Simulation summary

When Li₁₄Mn₂O₉ (space group P3̄, #147) (+1% (0001) biaxial strain) is calculated with DFT-PBEsol, the calculated band-gap energy is 1.68 eV.
When C₄MnNS₅ (space group C2/c, #15) (P = 2 GPa) is calculated with rVV10, the calculated band-gap energy is 0.98 eV.
As measured, C13H12N2O2 (P-1) at ambient pressure has a volume of 10.06 Å³/atom (298 K, diffraction). When C13H12N2O2 (space group P-1) (at 2 GPa) is calculated with r2SCAN+D3(BJ), the average volume per atom is 8.1 Å³/atom.
When In₃AlO (space group Pm3̄m, #221) is calculated with mBEEF, the mean density of states in a window of roughly ±0.2 eV centred on EF is 0.557 states/eV per atom.
When In₂Al₂N₃Sb (space group R3m, #160) is calculated with PET-OMat-S (machine-learned potential), the lowest Γ-point phonon frequency excluding acoustic modes (imaginary reported as negative) is 25.94 1/cm.
We ran DFT-PBEsol on ZnAl₂O₄ spinel (shear strain of +1.5% between the [001] and [110] directions) and found that its total energy per atom referenced to zero strain is 0.921 meV atom⁻¹ and its shear stress τ is 2.093 GPa.
We ran DFT-PBEsol on Au₃AgPb₄ (space group R3m, #160) and found that its density ρ is 13.52 g cm⁻³, its ⟨dNN⟩ is 2.916 Å, its lattice constant a is 9.072 Å, its unit-cell edge length c is 7.896 Å and its average first-shell bond length around the Pb site is 3.011 Å.
We ran PET-OMAD-S (machine-learned potential) on ordered Hf₃Sn₀.₅Si₀.₅ (space group Pm3̄, #200) and found that its lowest Γ-point phonon frequency excluding acoustic modes (imaginary reported as negative) is 58.99 1/cm.
When CBr₄ phase II (P = 6 GPa) is calculated with r2SCAN+D3(BJ), the directional harmonic mean hole mass ⟨1/mh*⟩⁻¹ is 2.880 m_e.
When Cd₂Mg₂SeTe₃ (space group P3m1, #156) is calculated with DFT-PBEsol, the elastic stiffness coefficient c33 is 63.95 GPa, the elastic stiffness coefficient c44 is 10.65 GPa, the Voigt-Reuss-Hill Poisson ratio ν_VRH is 0.357, the longitudinal wave speed cL in a polycrystal is 3.471 km s⁻¹, the aggregate shear-wave velocity VS is 1.637 km s⁻¹ and the Debye temperature (elastic) is 172.7 K.
When C₈H₇IO₂Ru (space group P1̄, #2) is calculated with r2SCAN+rVV10, the E_form is -0.28 eV/atom.
When ordered In₂Se₀.₅S₀.₅ (space group R3̄m, #166) is calculated with DFT-r2SCAN, the mean density of states in a window of roughly ±0.4 eV centred on EF is 0.312 states/eV per atom.
We ran HSE06+D3(BJ) on C2H12Ga2N2 (space group P21/c) (at 8 GPa) and found that its calculated band-gap energy is 5.43 eV.
We ran r2SCAN+D3(BJ) on Zr₂IClBr₄ (space group Cm, #8) (Cm ordering, 67% unlike pairs) and found that its ΔE relative to the Amm2 configuration is 1.317 meV atom⁻¹.
We ran r2SCAN+SOC on Zr₂Cu₂GeSiSb₂ (space group P4̄m2, #115) and found that its mean density of states in a window of roughly ±0.2 eV centred on EF is 0.196 states/eV per atom.
When Mn₆Te₅S (space group R3, #146) is calculated with DFT-HSE06, the lattice constant a is 7.067 Å, the unit-cell edge length c is 19.79 Å, the density ρ is 5.818 g cm⁻³, the ⟨dNN⟩ is 2.771 Å, the min. Te–1NN distance is 2.837 Å and the distance from Te to its farthest first-shell neighbor is 3.042 Å.